With PBEsol+D3(BJ), we obtain for stishovite (silica) (P4$_2$/mnm, tetragonal) a formation energy of -2.88 eV per atom. In experiments on it, the formation enthalpy is -874.4 kJ/mol (stishovite, 298 K). Calculations on hexagonal AgNa$_2$Sn (P6$_3$/mmc, hexagonal) (+2.25% [0001] uniaxial strain, lateral dimensions fixed) with PBE+D3(BJ) yield a density of states within about 0.2 eV of the Fermi level of 0.542 states/eV per atom, an energy relative to the unstrained cell of 3.715 meV/atom and a uniaxial stress, positive in tension of 0.617 GPa. Calculations on Ga2KZn2 (P4/nmm) with rSCAN yield a density of states within about 0.2 eV of the Fermi level of 0.434 states/eV per atom. Calculations on Ge2Y2Te5 (P-3m1) with HSE06@PBE yield a computed band gap of 1.33 eV. With PBE, we obtain for ε-iron (remark: doubtful) a density of states within about 0.2 eV of the Fermi level of 1.277 states/eV per atom, a mean Fermi velocity of 3.592 10⁵ m/s, a shear modulus (Hill average) of 182.1 GPa, a Young's modulus (Hill average) of 451.9 GPa, an elastic constant C11 of 536.5 GPa and an elastic constant C12 of 175.6 GPa. As measured, Fe (Im-3m) has a shear modulus of 81.6 GPa (293 K). As measured, Fe (bcc, Im-3m) has a Young's modulus of 197 GPa. Calculations on In3SbP2 (I-4m2) (-0.5% biaxial strain in the (110) plane) with WC yield a volume of 28.6 Å³ per atom. With LDA, we obtain for a nanosheet of indium monotelluride a computed band gap of 1.68 eV. Calculations on orthorhombic dicalcium silicide (-3% uniaxial deformation along [010]) with WC yield a mean electron effective mass of 0.15 electron masses. Calculations on tetragonal zirconium germanate (I-4m2, tetragonal) (at 8 GPa) with PBE yield a computed band gap of 3.15 eV. With revPBE, we obtain for wurtzite aluminum antimonide a bulk modulus of 48 GPa. When AlSb (F-43m) is measured, the bulk modulus is 59.3 GPa (single crystal, 300 K). With PBE+D3(BJ), we obtain for beta-bismuth monoiodide ((100) in-plane biaxial strain of +1.2%) a mean electron effective mass of 0.14 electron masses. Experiment gives BiI (C2/m) an electron mass of 0.15 m_e (2.6e+18 carriers per cm³, in the basal plane, Shubnikov-de Haas cyclotron mass). Calculations on InGaAl6N8 (Pm) with LDA (remark: doubtful: it includes the strain energy of another functional's geometry) yield a formation energy of -1.42 eV per atom. Calculations on KPCO (R3m) with LDA yield a hole mass (harmonic mean over directions) of 1.345 m_e. Calculations on monoclinic Mg$_2$O$_5$Zn$_3$ (Cm, monoclinic) ([010]–[001] shear strain: +4.5%) with rigid-ion Morse (force field) yield an energy relative to the unstrained cell of 2.233 meV/atom and a shear stress of 1.346 GPa. With PBE, we obtain for a nanosheet of MoS$_4$W an ionization potential of 5.73 eV. Calculations on Al3InP4 (Amm2) (Imm2 order) with AM05 (remark: doubtful: it includes the strain energy of another functional's geometry) yield a formation energy of -0.44 eV per atom. Calculations on monoclinic O$_{10}$Si$_3$Sn$_2$ (C2, monoclinic) with HSE06@PBE yield a computed band gap of 5.10 eV. Calculations on hexagonal AsLi$_6$P (P-6m2, hexagonal) (under biaxial strain of +4.5% in the (10-10) plane, other dimensions fixed) with PBE yield a computed smallest direct gap of 1.449 eV. With PET-OMat-S (machine-learned potential), we obtain for tetragonal Ge$_3$NbSi$_3$W$_2$ (I4mm, tetragonal) a bulk modulus of 173 GPa. Calculations on hcp iridium (P6$_3$/mmc, hexagonal) (under biaxial strain of +3% in the (11-20) plane, other dimensions fixed) with MEAM (force field) yield an energy relative to the unstrained cell of 64.22 meV/atom and a mean in-plane stress, positive in tension of 22.33 GPa. With GFN1-xTB (tight binding), we obtain for rock-salt vanadium carbide (Fm-3m, cubic) (remark: without LO-TO splitting) a highest zone-center phonon frequency of 432 cm⁻¹. With PBEsol, we obtain for orthorhombic CoMnTe$_2$ (Pmma, orthorhombic) a longest distance from Te to its first shell of neighbours of 2.694 Å. Calculations on monoclinic Pt$_3$Si$_4$Ti (Pm, monoclinic) (at 1.5 GPa) with PBE yield a lattice constant a of 5.573 Å, a lattice constant b of 3.558 Å, a lattice constant c of 6.200 Å, a density of 10.07 g/cm³, a mean distance to the nearest neighbour of 2.459 Å and a shortest distance from Pt to its first shell of neighbours of 2.416 Å. With PBEsol, we obtain for rhombohedral Ga$_4$PbSi (R3m, rhombohedral) (-2% uniaxial deformation along [0001]) a lattice constant a of 3.927 Å, a lattice constant c of 27.88 Å, a density of 6.878 g/cm³, a mean distance to the nearest neighbour of 2.680 Å, a shortest distance from Si to its first shell of neighbours of 2.583 Å and a longest distance from Si to its first shell of neighbours of 2.654 Å.